## NpSeO5, Sc substituting for Np in a sheet, 1 in 4
r2SCAN meta-GGA results
calculated largest energy gap near the Fermi level: 1.056 eV
calculated ε(lowest unoccupied) − ε(highest occupied): 1.056 eV

## Sr7H12Cl2 in P-6, K substituting for Sr (3-fold site), 1 in 14
r2SCAN-L results
remark: doubtful: it includes the strain energy of another functional's geometry
substitutional energy: 3.68 eV

## Ca2Mg5Y in I4/mmm, (100) surface, 13.3 Å film
HSE06 hybrid DFT results
remark: doubtful
DOS near EF (about ±0.2 eV): 0.530 states/eV per atom

## Au8AgZn6(10-11) in R-3, 11.9 Å film
DFT (PBEsol) results
DOS near EF (about ±0.2 eV): 0.277 states/eV per atom

## gallium tantalate in Cmmm, N_O (next to 1 Ga and 2 Ta), 1 in 16
HSE06 hybrid DFT results
calculated largest energy gap near the Fermi level: 2.531 eV
calculated ε(lowest unoccupied) − ε(highest occupied): 2.531 eV
total magnetic moment per cell: 1 μB
maximum site-projected spin moment: 0.686 μB
expt.: undoped GaTaO4 (P2/c): band gap 4.61 eV (powder, diffuse reflectance)

## Ba3Pd2Ge4 in C2/m, (110) surface, 7.9 Å film
DFT (PBEsol) results
DOS near EF (about ±0.2 eV): 0.674 states/eV per atom

## ordered InSbSe1.5Te1.5 in P1
HSE06+D3(BJ) results
DOS near EF (about ±0.4 eV): 0.205 states/eV per atom

## InAu2SnBi in C2/m, (010) surface, 8.9 Å film
HSE06 hybrid DFT results
work function Φ: 4.25 eV

## Cs2RbAlCl6 in Fm-3m
r2SCAN+rVV10 results
calculated largest energy gap near the Fermi level: 5.525 eV
calculated ε(lowest unoccupied) − ε(highest occupied): 5.525 eV

## MnAu2 in Pnma, Mo_Mn, 1 in 8
SevenNet-0 (machine-learned potential) results
substitutional energy: 1.03 eV

## ordered Cd0.375Zn0.625S0.625Se0.375 in Pm, Bi_Se (next to 3 Cd and 1 Zn), 1 in 6
HSE06 hybrid DFT results
remark: doubtful: it includes the strain energy of another functional's geometry
substitutional energy: 3.07 eV

## Y5Ru4Ni in P4/mmm
DFT (PBEsol) results
DOS near EF (about ±0.2 eV): 0.567 states/eV per atom
G_Hill: 49.36 GPa
polycrystalline Young's modulus (Hill): 129.9 GPa
elastic stiffness c11: 211.9 GPa
elastic stiffness c12: 70.02 GPa
elastic stiffness c13: 74.39 GPa